Computed values

When BaTe (Fm-3m) is measured, the volume is 42.62 Å³/atom (diffraction). Calculations on cubic barium telluride (space group Pm-3m) with HSE yield an atomic volume of 37.7 A^3/atom. Calculations on monoclinic Mo1 S3 Se5 W3 (space group Pm) with HSE yield a calculated largest energy gap near the Fermi level of 1.402 eV and a calculated ε(lowest unoccupied) − ε(highest occupied) of 1.402 eV. With BEEF-vdW, we obtain for a neutral vacant calcium site (Va_Ca) in tetragonal Ca2 Co1 In8 (space group P4/mmm) (33-atom supercell, elemental reference states) (remark: doubtful: it includes the strain energy of another functional's geometry) an E_form of 1.45 eV. Calculations on tetragonal Al1 Ta1 Ti1 W1 (space group P4mm) with WC yield a near-Fermi-level density of states (DOS, window half-width ≈ 0.2 eV) of 0.574 states/eV per atom and a mean Fermi velocity ⟨vF⟩ of 2.909 10⁵ m/s. Calculations on W2Ir3RhAl2 (space group I4mm) with PET-MAD-S 1.6 (machine-learned potential) yield a G_Hill of 144.8 GPa, a modulus of elasticity (Hill average) of 359.0 GPa, a highest zone-center phonon frequency of the computed cell of 376.6 cm^-1, an energy relative to the composition-weighted average of WRh2Al and WIr2Al in their P4/mmm forms of -6.795 meV/atom, an isotropic Poisson ratio (VRH) of 0.240 and a polycrystalline longitudinal sound velocity of 5.124 km s⁻¹. Calculations on a neutral vacant barium site (Va_Ba) in tetragonal Au3 Ba2 Ga4 Pd1 (space group P-4m2) (30-atom host supercell) with HSE yield a near-Fermi-level density of states (DOS, window half-width ≈ 0.4 eV) of 0.436 states/eV per atom. Calculations on orthorhombic Ba4 Ge1 P1 (space group Fddd) with r²SCAN yield a near-Fermi-level density of states (DOS, window half-width ≈ 0.4 eV) of 0.521 states/eV per atom. With r²SCAN, we obtain for a neutral native scandium interstitial (Sc_i) in rhombohedral Lu1 O6 Sc2 Y1 (space group R3) (40-atom host supercell) a maximum change in position of a host atom of 0.512 Å. With GGA-PBEsol, we obtain for the monoclinic Ag1 Al5 Co2 Cu2(010) surface (space group Cm) (8.0 Å thick film) a near-Fermi-level density of states (DOS, window half-width ≈ 0.2 eV) of 0.489 states/eV per atom. With BEEF-vdW, we obtain for a manganese substitutional on titanium (Mn_Ti) (14-fold site) in tetragonal Ni3 Ti5 (space group P4/mmm) (1/20 substitution) (remark: doubtful: it includes the strain energy of another functional's geometry) a substitution energy of 0.65 eV. With r²SCAN, we obtain for LiAgAl2Sn2Se8 (space group Imm2) a median optical excitation energy of 4.694 eV and an energy relative to the composition-weighted average of AgAlSnSe4 and LiAlSnSe4 in their Imma forms of 0.169 meV/atom. Calculations on a neutral vacant arsenic site (Va_As) (next to 3 Mo) in trigonal As2 Br2 Mo1 W1 (space group P3m1) (24-atom supercell, elemental reference states) with MACE-MPA-0+D3(BJ) (machine-learned potential) yield an E_form of 0.96 eV. Calculations on a neutral native sulfur interstitial (S_i) in trigonal Cd6 S1 Se7 Zn2 (space group P3m1) (48-atom supercell, elemental reference states) with r²SCAN yield an E_form of 0.96 eV. With rVV10, we obtain for a two-dimensional crystal of monoclinic Hf1 In2 Se3 (space group P21/m) (number of layers: 1) a cleavage energy of 0.52 J/m². With GGA-PBEsol, we obtain for tetragonal Mn1 V6 W1 (space group P4/mmm) a near-Fermi-level density of states (DOS, window half-width ≈ 0.4 eV) of 1.185 states/eV per atom. Calculations on the monoclinic Co2 Ni1 Se4(010) surface (space group C2/m) (5.3 Å thick film) with PET-OMat-S (machine-learned potential) yield a γ_surf of 0.48 J/m².